DFT results

| Compound | Space group | Case | Method | Remark | Result | experiment |
|---|---|---|---|---|---|---|
| manganese(II) bromide | #12 | under 3 GPa pressure | r²SCAN | - | maximum local spin moment 4.471 μB | MnBr2 (trigonal, P-3m1) at ambient pressure: ordered moment = 5 μB (for Mn, 1.35 K) |
| ordered Hg0.5Zn0.5S | #160 | - | Stillinger-Weber (force field) | - | elastic tensor component C44 23.26 GPa; isotropic Poisson ratio (VRH) 0.353; polycrystalline longitudinal sound velocity 4.502 km s⁻¹; S-wave velocity of the polycrystalline material 2.145 km s⁻¹; Debye temperature from elastic constants 255.1 K | - |
| AgHf2 | #139 | under 1.5 GPa pressure | SCAN | - | D(E) averaged from about 0.2 eV below to about 0.2 eV above EF 0.365 states/eV per atom; average vF 5.077 10⁵ m/s | - |
| Ga2InP3 | #156 | +0.5% (0001) biaxial strain | GW (G0W0 from LDA) | - | calculated lowest direct bandgap 1.625 eV | - |
| CuPt-ordered Ga0.5Al0.5As | #160 | +2% (0001) biaxial strain | PW91 | - | strain energy per atom 8.510 meV atom⁻¹; direction-averaged in-plane stress σip (positive for tension) 2.788 GPa | - |
| Ru4MoTaTi2 | #123 | - | PET-OMat-S (machine-learned potential) | - | enthalpy of formation -0.35 eV atom⁻¹ | - |
| anatase TiO2 | I41/amd | - | PBE0 | - | calculated lowest direct bandgap 4.654 eV | smallest direct gap = 3.98 eV (anatase, experiment quoted from earlier work) |
| Si2CGe | Cm | +3% uniaxial strain along [100], other dimensions held | r²SCAN | - | D(E) averaged from about 0.4 eV below to about 0.4 eV above EF 0.181 states/eV per atom; strain energy per atom 9.441 meV atom⁻¹; applied uniaxial stress (σ > 0 for tension) 6.763 GPa | - |
| wurtzite aluminum nitride | #186 | - | GW (G0W0 from PBE) | - | calculated band gap Eg 5.78 eV | band gap = 6.28 eV (hexagonal, 0 K) |
| hexagonal nickel(II) sulfide | - | +1.2% (11-20) biaxial strain | PBEsol | - | D(E) averaged from about 0.2 eV below to about 0.2 eV above EF 0.617 states/eV per atom; strain energy per atom 1.581 meV atom⁻¹; direction-averaged in-plane stress σip (positive for tension) 1.805 GPa | - |
| WSr2TeO8 | #82 | - | PBE | doubtful: it includes the strain energy of another functional's geometry | enthalpy of formation -2.20 eV atom⁻¹ | - |
| NbFeLiO4 | #74 | - | PBE | - | lattice parameter a 5.986 Å; unit cell dimension b 6.164 Å; lattice parameter c 8.744 Å; theoretical density 4.523 g cm⁻³; average nearest-neighbor distance ⟨dNN⟩ 2.022 Å; shortest O–neighbor distance in the first coordination shell 1.991 Å | - |
| NiMn2O3 | #164 | - | PBEsol | - | lattice parameter a 3.071 Å; lattice parameter c 7.190 Å; theoretical density 6.122 g cm⁻³; average nearest-neighbor distance ⟨dNN⟩ 2.119 Å | - |
| Al4Ni3 | #166 | strained +6.75% in shear between [0001] and [1-100] | LAK | - | calculated band gap Eg 0.00 eV | - |
| ZnMg5Se6 | #65 | - | HSE06@PBE | - | calculated band gap Eg 1.48 eV | - |
| rock-salt nickel oxide | - | - | PBE | doubtful | elastic tensor component C44 41.84 GPa; isotropic Poisson ratio (VRH) 0.390; polycrystalline longitudinal sound velocity 6.322 km s⁻¹; S-wave velocity of the polycrystalline material 2.690 km s⁻¹; Debye temperature from elastic constants 435.2 K | C44 = 109.5 GPa (single crystal, 300 K, smoothed values from one set of single-crystal measurements), Poisson's ratio = 0.28 (single crystal, 298 K), longitudinal speed of sound = 6.58 km/s (298 K), transverse speed of sound = 3.65 km/s (298 K), Debye temperature = 595 K (single crystal, calorimetric, low-temperature specific heat) |
| Ga2NP | P-3m1 | on the lattice of Al2NP | r²SCAN+rVV10 | - | average nearest-neighbor distance ⟨dNN⟩ 2.206 Å; average distance from the Ga site to its 3 nearest neighbors 2.113 Å | - |
| GeSi3 | Cm | -1% biaxial strain in the (001) plane | PBEsol | - | longest Si–X distance (X = first-shell neighbor) 2.406 Å; out-of-plane strain normal to (001) 0.466 % | - |
| GaAlN2 | P3m1 | +1% biaxial strain in the (0001) plane, other dimensions held | PBEsol | - | εs 9.7 | - |
| AlGa2N3 | #36 | -1.6% (001) biaxial strain | PBEsol | - | directionally averaged hole effective mass (harmonic mean) 0.598 m0; strain energy per atom 8.201 meV atom⁻¹; direction-averaged in-plane stress σip (positive for tension) -7.458 GPa | - |
| ordered Ta0.5Nb0.5Ru3 | #123 | - | TPSS | doubtful: it includes the strain energy of another functional's geometry | enthalpy of formation -0.14 eV atom⁻¹ | - |
| V2TiHfS8 | #35 | - | PBE | - | cell volume per atom 19.6 A^3/atom | - |
| barium selenide | #225 | fixed BaS cell | PBE+SOC | - | compression modulus 57 GPa | unstrained BaSe (Fm-3m): bulk modulus = 39.6 GPa (298 K, isothermal) |
| Au2CuSn | P3m1 | - | PET-OMat-S (machine-learned potential) | - | elastic tensor component C11 85.12 GPa; elastic tensor component C12 86.10 GPa; elastic tensor component C13 87.91 GPa; elastic tensor component C33 154.0 GPa; elastic tensor component C44 20.71 GPa | - |